First-principles data

Task: estimate the optB88-vdW result for ZrWN$_{2}$ (zirconium tungsten nitride) (P-6) (remark: doubtful: it includes the strain energy of another functional's geometry).
Answer: formation energy -1.20 eV/atom

Task: estimate the GGA-PBE result for niobium oxyphosphate (P4/nmm).
Answer: formation energy -2.47 eV/atom

Task: estimate the PET-OMat-S (machine-learned potential) result for In$_{2}$GaP$_{3}$ (indium gallium phosphide) (Imm2).
Answer: formation energy -0.28 eV/atom

Measurements on GeTe (R3m) find a formation enthalpy of -32.64 kJ/mol (298 K).
Task: estimate the PET-MAD-S 1.6 (machine-learned potential) result for α-germanium telluride (R3m).
Answer: formation energy -0.04 eV/atom

Q: What does PET-OMat-S (machine-learned potential) give for TiPdSi$_{2}$ (titanium palladium silicide) (P2$_{1}$/m)?
A: The formation energy is -0.49 eV/atom.

Task: estimate the PBE+D3(BJ) result for BaSrO$_{20}$ (barium strontium oxide) (P422).
Answer: formation energy -0.46 eV/atom

Q: What does GGA-PBEsol give for Ca$_{3}$GeS (Imma)?
A: The formation energy is -1.13 eV/atom.

Q: What does GGA-PBE give for TiGeSi (C2/c)?
A: The formation energy is -0.47 eV/atom.

Task: estimate the PET-OMat-S (machine-learned potential) result for PtPBr (P3m1) (remark: doubtful: it includes the strain energy of another functional's geometry).
Answer: formation energy -0.30 eV/atom

Experimentally, CoAl (Pm-3m) has a formation enthalpy of -108.4 kJ/mol (B2).
Q: What does GGA-PBEsol give for CsCl-type cobalt aluminide?
A: The formation energy is -0.61 eV/atom.

Measurements on InSe (R3m) find a formation enthalpy of -118 kJ/mol (rhombohedral, 298 K).
Q: What does r2SCAN+D3(BJ) give for indium monoselenide (R3m) (remark: doubtful: it includes the strain energy of another functional's geometry)?
A: The formation energy is -0.66 eV/atom.

Task: estimate the GGA-PBEsol result for tetratantalum hafnium pentacarbide (R-3m).
Answer: formation energy -0.77 eV/atom

In the lab, TiCu (P4/nmm) shows a formation enthalpy of -0.1153 eV/atom (calorimetry).
Task: estimate the DFT-LDA result for γ-TiCu (P4/nmm).
Answer: formation energy -0.14 eV/atom

Task: estimate the GGA-PBEsol result for SrAlSi (strontium aluminum silicide) (P-6m2).
Answer: formation energy -0.42 eV/atom

Task: estimate the MS2 result for the Li-Zn compound LiZn (Pm-3m) (remark: doubtful: it includes the strain energy of another functional's geometry).
Answer: formation energy -0.10 eV/atom

Task: estimate the RPBE result for Li$_{2}$ZnGe$_{2}$O$_{6}$ (P2).
Answer: formation energy -1.65 eV/atom

In the lab, In2O3 (R-3c) shows a formation enthalpy of -925.92 kJ/mol (α, 298 K).
Task: estimate the r²SCAN result for rh-indium oxide (remark: doubtful: it includes the strain energy of another functional's geometry).
Answer: formation energy -1.81 eV/atom

Task: estimate the GGA-PBEsol result for SnSi$_{3}$O$_{8}$ (Immm).
Answer: formation energy -2.38 eV/atom

When SrF2 (Fm-3m) is measured, the formation enthalpy is -1214 kJ/mol (298 K).
Task: estimate the PW91 result for fluorite-type strontium fluoride (remark: doubtful: it includes the strain energy of another functional's geometry).
Answer: formation energy -3.96 eV/atom

Q: What does GGA-PBEsol give for Mg$_{2}$H$_{4}$MoWO$_{10}$ (P1) (remark: doubtful: it includes the strain energy of another functional's geometry)?
A: The formation energy is -1.96 eV/atom.

Task: estimate the AM05+SOC result for SnGe (R3m) (remark: doubtful: it includes the strain energy of another functional's geometry).
Answer: formation energy 0.09 eV/atom

Task: estimate the SevenNet-0 (machine-learned potential) result for the Ru-Co-Ni-Cu compound RuCoNiCu (I-4m2).
Answer: formation energy 0.21 eV/atom

Task: estimate the GGA-PBEsol result for NbMoAs4 (C2/m) (remark: doubtful: it includes the strain energy of another functional's geometry).
Answer: formation energy -0.22 eV/atom

Task: estimate the GGA-PBEsol result for Ga2AlPAs2 (Imm2).
Answer: formation energy -0.39 eV/atom

Q: What does PET-OMAD-S+D3(BJ) (machine-learned potential) give for a two-dimensional crystal of MgZnI$_{4}$ (magnesium zinc iodide) (P2/m) (1L nanosheet)?
A: The formation energy is -1.01 eV/atom.

Q: What does GGA-PBEsol give for the Ni-Cu-Sn compound Ni$_{3}$Cu$_{3}$Sn$_{2}$ (P-6m2)?
A: The formation energy is -0.13 eV/atom.

Task: estimate the PET-MAD-S 1.6 (machine-learned potential) result for WSiGe (Pmmn).
Answer: formation energy -0.07 eV/atom

Q: What does GGA-PBEsol give for InSc$_{2}$AlO$_{6}$ (indium scandium aluminum oxide) (R3)?
A: The formation energy is -2.98 eV/atom.

Task: estimate the SevenNet-0+D3(BJ) (machine-learned potential) result for CaPbHfTiO6 (Pm).
Answer: formation energy -2.92 eV/atom

Q: What does PET-MAD-S 1.6+D3(BJ) (machine-learned potential) give for In$_{5}$P$_{3}$As$_{2}$ (R3m)?
A: The formation energy is -0.36 eV/atom.

Task: estimate the GGA-PBEsol result for the Ti-Nb-Mo compound TiNbMo$_{2}$ (Imm2) (remark: doubtful: it includes the strain energy of another functional's geometry).
Answer: formation energy -0.13 eV/atom

Q: What does PW91 give for Si$_{3}$Ge$_{9}$N$_{16}$ (P1) (remark: doubtful: it includes the strain energy of another functional's geometry)?
A: The formation energy is -0.33 eV/atom.